Computed values

Calculations on HfZrCO in R3m, #160 with DFT (r2SCAN) yield a ρ of 9.97 g/cm^3, an energy relative to competing phases of 79 meV atom⁻¹ and a density of states at the Fermi level of 0.25 per eV per atom.
Calculations on zincblende gallium mononitride in F-43m, #216 with DFT (r2SCAN) yield a cell volume per atom of 11.4 Å³ per atom. As measured, GaN (P63mc) has a volume of 11.52 Å³/atom (diffraction).
Calculations on BaBi₂O₆ in P-31m, #162 with r²SCANh yield a calculated energy band gap of 2.75 eV. In experiments on it, the optical gap is 1.93 eV (diffuse reflectance).
With DFT (PBEsol), we obtain for the (10-13) surface of AlB2-type MgB2 in P6/mmm a specific surface energy of 1.97 J/m².
Calculations on B-phase vanadium(IV) oxide (element: V) with PBEsol+U+V yield a mean U_LR of 6.77 eV, a mean extended Hubbard parameter V for metal–ligand pairs (linear response) of 1.40 eV and a d character of the VBM (PBEsol+U+V) of 43 %.
Calculations on Fe₂NiB in Pnma, #62 with G₀W₀@PBEsol yield an electron lifetime at 2 eV (G0W0 on PBEsol) of 2.8 fs, a hot-electron inelastic scattering length at 2 eV by G0W0 starting from PBEsol of 0.8 nm, a hot-electron inelastic scattering length at 5 eV by G0W0 starting from PBEsol of 0.5 nm, an inelastic lifetime τ of 2 eV holes from PBEsol-based G0W0 of 2.6 fs, a hole IMFP at 2 eV from PBEsol-based G0W0 of 0.2 nm and an IMFP of majority-spin electrons relative to minority-spin electrons at 2 eV (single-shot GW, PBEsol orbitals) of 7.97.
With G₀W₀@r²SCAN, we obtain for Ca₅B₃N₆ in Im-3m, #229 a band narrowing at EF from r2SCAN to G0W0 of -25 %, an occupied band width W_occ (G0W0 starting from r²SCAN) of 1.47 eV and a quasiparticle residue ZF at the Fermi surface in G₀W₀ starting from r2SCAN of 0.616.
With r²SCAN+rVV10, we obtain for RhSnTe in P2₁/c, #14 a bulk modulus K of 107 GPa.